First-principles data

* Hf2TiNbGe2 [P-4m2]: BEEF-vdW (remark: doubtful: it includes the strain energy of another functional's geometry) ΔE_f -0.62 eV per atom
* Cu₂MgSiSeTe₃ [Cm]: HSE06 mean atomic volume 26.5 Å^3/atom
* LaIrPt [Imma]: PBEsol DOS within ~0.2 eV of E_F 0.660 states/eV per atom
* Hg₂SiSe₃S [P1]: r2SCAN average ε_∞ 7.975, directionally averaged long-wavelength refractive index 2.824
* Ta₅Ru [P4/mmm]: OFR2 DOS within ~0.2 eV of E_F 0.718 states/eV per atom
* FeIr7 [Fm-3m], at 20 GPa: r2SCAN (remark: not the ground state) net magnetic moment μ 0.55 μB/atom
* SrHfNb₂O₈ [C2/m]: HSE06 average nearest-neighbor distance around Nb (CN = 4) 1.841 Å
* MoGeSi [C2/m]: SCAN DOS within ~0.2 eV of E_F 0.087 states/eV per atom
* CsMgAgS₂ [Cmme]: AM05 mean atomic volume 27.3 Å^3/atom
* germyl chloride (GeH₃Cl) [Cmc2₁]: rVV10 mean atomic volume 15.5 Å^3/atom
* PbCdSn2Te4 [P2/m], -1.6% uniaxial strain along [001]: HSE06 calculated band-gap energy 0.00 eV
* ordered MgGeAs₀.₅P₁.₅ [C2]: PBEsol (remark: doubtful) average ε_∞ 10.24, directionally averaged long-wavelength refractive index 3.201
* MgV₂S₅O [Cm]: PBEsol (remark: doubtful) low-frequency dielectric constant 38.2
* Nb2Ta2CN3 [Pm]: SevenNet-l3i5 (machine-learned potential) (remark: without LO-TO splitting) highest optical phonon frequency at Γ 660 cm^-1
* ordered Ge₀.₁₂₅Si₀.₈₇₅ [Cm], -0.8% equibiaxial strain in (001): HSE06 calculated band-gap energy 1.01 eV
* ZrMoZn4 [F-43m]: PET-OMat-S (machine-learned potential) softest optical mode frequency at q = 0 (negative if unstable) 79.90 cm^-1
* WNb2VC4 [Pmm2]: r2SCAN ΔE_f -0.19 eV per atom
* VCuN [P4/nmm], at 12 GPa: CHGNet 0.3.0 (machine-learned potential) (remark: without LO-TO splitting) highest optical phonon frequency at Γ 564 cm^-1
* Cr2Ta2C3 [C2/m]: r2SCAN DOS within ~0.2 eV of E_F 0.460 states/eV per atom
* ordered Ba₀.₅Ca₀.₅Ag₂S₂ [C2/m]: r2SCAN+D3(BJ) harmonic average of the effective mass of holes over crystal directions 0.521 mₑ
* 2H-tungsten disulphide [P6₃/mmc], ε_[11̄00] = +2%, uniaxial: r2SCAN+D3(BJ) average transverse strain -0.359 %
* BiGaF₆ [R3̄], +0.5% equibiaxial strain in (112̄0): LDA calculated minimum direct energy gap 4.874 eV
* B8 aluminium phosphide, under 4 GPa: MACE-MPA-0 (machine-learned potential) softest optical mode frequency at q = 0 (negative if unstable) 172.1 cm^-1
* moganite (SiO2) [C2/c], +1% biaxial strain in the (010) plane: BKS (force field) (remark: doubtful) mean atomic volume 12.3 Å^3/atom; vs measured: unstrained SiO2 (C2/c): volume 12.67 Å³/atom (298 K, diffraction)
* TaMoInC [P6̄m2]: HSE03 mean atomic volume 15.1 Å^3/atom
* NaBi₂TaO₆ [R3], -1.5% equibiaxial strain in (101̄0): HSE06 calculated band-gap energy 4.16 eV
* La₃Zn₂Sn [P4/mmm]: SevenNet-l3i5 (machine-learned potential) bulk modulus B 45 GPa
* Zr2ZnN [Cmcm]: HISS calculated band-gap energy 0.00 eV
* CuTlSe₂ [I4̄2d]: PET-OMat-S (machine-learned potential) softest optical mode frequency at q = 0 (negative if unstable) 44.62 cm^-1
* Zr₂P₂O [C2/m], -3% equibiaxial strain in (100): r2SCAN+SOC mean atomic volume 18.2 Å^3/atom
* KIrS2 [R3m]: SOGGA11-X softest optical mode frequency at q = 0 (negative if unstable) 105.9 cm^-1
* TiNbNi [I4mm]: SevenNet-0 (machine-learned potential) elastic stiffness c44 17.11 GPa, polycrystalline Poisson's ratio ν (Hill average) 0.436, isotropic aggregate V_P 5.132 km/s, transverse wave speed c_T in a polycrystalline solid 1.723 km/s, elastic-constant Debye temperature T_D 236.5 K